Calculated properties

r2SCAN run on Ga2O3 (space group P63mc, no. 186) finished: V/N = 10.2 Å³ per atom [lab value: Ga2O3 (C2/m): volume 10.44 Å³/atom (273 K, diffraction)]
r2SCAN+rVV10 run on Cu2SnO5 (space group P1, no. 1) finished: D_calc = 5.89 g/cc, energy relative to competing phases = 123 meV/atom, cohesive energy = 4.28 eV/atom, D(EF) = 0.14 per eV per atom
r2SCAN run on BaZrSnO5 (space group R3m, no. 160) finished: D_calc = 6.34 g/cc, energy relative to competing phases = 63 meV/atom, cohesive energy = 6.05 eV/atom
r2SCAN+rVV10 run on VCr2CoAs3 (space group C2/m) finished: D_calc = 6.92 g/cc, energy relative to competing phases = 35 meV/atom, cohesive energy = 4.20 eV/atom, D(EF) = 0.39 per eV per atom
r2SCAN+U run on NiZr2O5 (space group P21/c, no. 14) finished: D_calc = 5.99 g/cc, energy relative to competing phases = 59 meV/atom
r2SCAN run on K2Mg2Al2(OH)F11 (space group P212121) finished: elastic shear modulus = 36 GPa, Young's modulus = 85 GPa
HSE06 run on NiCm2HfAs2F4 (space group P3m1, no. 156) (remark: the magnetic order is undecided) finished: largest atom-resolved magnetic moment = 6.48 Bohr magnetons, spontaneous magnetization = 0.00 T, E(lowest non-FM order) − E(FM) = 0.0 meV per magnetic atom
r2SCAN run on GaAlS3(010) surface (space group Cc, no. 9) finished: E_surf = 0.49 J m⁻²